DFT results

- La1 Pb1 Sn2 (P4/mmm, #123): r2SCAN (remark: doubtful: it includes the strain energy of another functional's geometry) formation energy per atom -0.6 eV per atom
- As6 Ga5 In1 (Cm, #8): LDA (remark: doubtful: it includes the strain energy of another functional's geometry) formation energy per atom -0.3 eV per atom
- Cr2 Se1 Te1 (P4mm, #99), 2D sheet, 1-layer-thick film: PBEsol (remark: doubtful: it includes the strain energy of another functional's geometry) formation energy per atom 0.0 eV per atom
- Al4 Mg1 Se8 Zn1 (F-43m, #216): r2SCAN (remark: doubtful: it includes the strain energy of another functional's geometry) formation energy per atom -1.0 eV per atom
- H1 In1 O2 (Pmn21, #31): PW91 (remark: doubtful: it includes the strain energy of another functional's geometry) formation energy per atom -1.4 eV per atom
- As2 Ca3 O8 (R-3m, #166): PBEsol+D3(BJ) formation energy per atom -2.3 eV per atom; vs observed: As2 Ca3 O8 (R3c): formation enthalpy = -3298.7 kJ/mol (single crystal, 298 K)
- WGeSi (Fmm2): r2SCAN (remark: doubtful: it includes the strain energy of another functional's geometry) formation energy per atom -0.1 eV per atom
- Ge3 N8 Si1 Zn4 (P1, #1): PBE+D3(BJ) (remark: doubtful: it includes the strain energy of another functional's geometry) formation energy per atom -0.4 eV per atom
- Bi1 Ge4 Sb3 Se10 (Pm, #6): LDA (remark: doubtful: it includes the strain energy of another functional's geometry) formation energy per atom -0.2 eV per atom
- Al4 Ga1 Sb5 (R3m, #160): BLYP+D3 (remark: doubtful: it includes the strain energy of another functional's geometry) formation energy per atom -0.4 eV per atom
- N4 Nb1 Zr3 (Pm-3m, #221): PBE formation energy per atom -1.6 eV per atom
- Bi3 Ga1 O6 (R3, #146): rSCAN (remark: doubtful: it includes the strain energy of another functional's geometry) formation energy per atom -1.4 eV per atom
- hexagonal lanthanum(III) chloride (P63/m, #176): PET-OMat-S (machine-learned potential) formation energy per atom -2.6 eV per atom; vs observed: formation enthalpy = -1100 kJ/mol, or -2.86 eV/atom (298 K)
- Cd1 Hf4 Pd1 (C2/m, #12): PET-MAD-S 1.6 (machine-learned potential) formation energy per atom -0.3 eV per atom
- Br9 Cs2 Rb1 Sn3 (P-3m1, #164): SevenNet-0 (machine-learned potential) formation energy per atom -1.3 eV per atom
- Hf3 Pb4 S12 Zr1 (Pm, #6): PBE (remark: doubtful: it includes the strain energy of another functional's geometry) formation energy per atom -1.1 eV per atom
- tetragonal tungsten disilicide: BLYP (remark: doubtful: it includes the strain energy of another functional's geometry) formation energy per atom 0.1 eV per atom; vs observed: formation enthalpy = -92 kJ/mol (MoSi2-type, C11b, 298 K)
- hafnium titanate (HfTiO4) (C2/m, #12): PBE formation energy per atom -3.3 eV per atom; vs observed: HfTiO4 (orthorhombic alpha-PbO2 type, disordered, Pbcn): formation enthalpy = -2034 kJ/mol (powder, 298 K, oxide-melt solution calorimetry with tabulated oxide enthalpies)
- HfNbTiGeO8 (P222): AM05 (remark: doubtful: it includes the strain energy of another functional's geometry) formation energy per atom -2.7 eV per atom
- Ge3 Mg1 O4, 2D sheet: r2SCAN formation energy per atom -1.4 eV per atom
- tantalum(V) oxide (Ta2O5) (Cmmm, #65): PBE formation energy per atom -2.8 eV per atom; vs observed: Ta2O5 (phase not stated): formation enthalpy = -488.8 kcal/mol (298 K, combustion calorimetry)
- zirconium orthosilicate (ZrSiO4) (I-4m2, #119): SevenNet-0 (machine-learned potential) formation energy per atom -2.8 eV per atom; vs observed: ZrSiO4 (zircon, I41/amd): formation enthalpy = -2033.4 kJ/mol (298 K)
- Br4 Mg1 Zn1 (C2/m, #12), 2D sheet, 1-layer-thick film: PBEsol+D3(BJ) (remark: doubtful: it includes the strain energy of another functional's geometry) formation energy per atom -1.3 eV per atom
- Pb1 S2 Se2 Sn3, 2D sheet: PBEsol formation energy per atom -0.4 eV per atom